First-principles data

VTi₄HfN₆ (space group No. 156) by PET-OMat-S (machine-learned potential) -> enthalpy of formation -1.64 eV atom⁻¹
InIrY₂ (space group No. 123) by r2SCAN+rVV10+SOC -> enthalpy of formation -0.75 eV atom⁻¹
AlAu₅Cd (space group No. 123) by r2SCAN+SOC -> enthalpy of formation -0.24 eV atom⁻¹
L12 PtPd3 (space group Pm-3m) by RPA@PBEsol (remark: doubtful: it includes the strain energy of another functional's geometry) -> enthalpy of formation -0.03 eV atom⁻¹
MgCdPb4S2Se4 (space group Cm) by PBEsol -> enthalpy of formation -0.63 eV atom⁻¹
Zn₄Au₃Pd (space group No. 123) by PET-OMAD-S (machine-learned potential) -> enthalpy of formation -0.32 eV atom⁻¹
Mg4Au3Ga (space group P4/mmm) by PBEsol -> enthalpy of formation -0.49 eV atom⁻¹
K4SnPbSe2Te2 (space group Pm) by TM -> enthalpy of formation -0.85 eV atom⁻¹
GaAl2B2As5 (space group Imm2) by LDA (remark: doubtful: it includes the strain energy of another functional's geometry) -> enthalpy of formation -0.09 eV atom⁻¹
BaGaPO (space group P3m1) by MACE-MPA-0 (machine-learned potential) -> enthalpy of formation -1.54 eV atom⁻¹
Sn₂RbK₃As₄ (space group No. 8) by MACE-MPA-0 (machine-learned potential) -> enthalpy of formation -0.42 eV atom⁻¹
Cr4N (space group Cmmm) by LDA -> enthalpy of formation -0.29 eV atom⁻¹
In₃SbTe₂ (space group No. 164) by PET-OMat-S (machine-learned potential) -> enthalpy of formation -0.20 eV atom⁻¹
AlRuMnW (space group No. 216) by RPA@PBEsol (remark: doubtful: it includes the strain energy of another functional's geometry) -> enthalpy of formation -0.30 eV atom⁻¹
ZnIn₃Ca (space group No. 107) by PBEsol -> enthalpy of formation -0.27 eV atom⁻¹
ZnAg₂Ti (space group No. 139) by PET-OMAD-S (machine-learned potential) -> enthalpy of formation -0.03 eV atom⁻¹
SnPdTi₆ (space group No. 200) by PET-OMAD-S (machine-learned potential) -> enthalpy of formation -0.35 eV atom⁻¹
In₅N₂AsSb₂ (space group No. 160) by PBEsol -> enthalpy of formation 0.23 eV atom⁻¹
Ca₂KRbAs₂ (space group No. 99) by vdW-DF3-opt2 (remark: doubtful: it includes the strain energy of another functional's geometry) -> enthalpy of formation -0.90 eV atom⁻¹
D1a Ni₄Mo by vdW-DF2 -> enthalpy of formation -0.08 eV atom⁻¹
Zn₅CdS₄Te₂ (space group No. 156) by PET-MAD-S 1.6 (machine-learned potential) -> enthalpy of formation -0.77 eV atom⁻¹
Ti₂N (space group No. 166) by OFR2 -> enthalpy of formation -1.41 eV atom⁻¹ [lab value: Ti2N (P42/mnm): formation enthalpy = -397.4 kJ/mol (handbook value quoted as experimental)]
PdNb₃ (space group No. 223) by PBEsol -> enthalpy of formation -0.17 eV atom⁻¹
Sc₂Se₃ (space group No. 15) by PET-MAD-S 1.6 (machine-learned potential) -> enthalpy of formation -1.94 eV atom⁻¹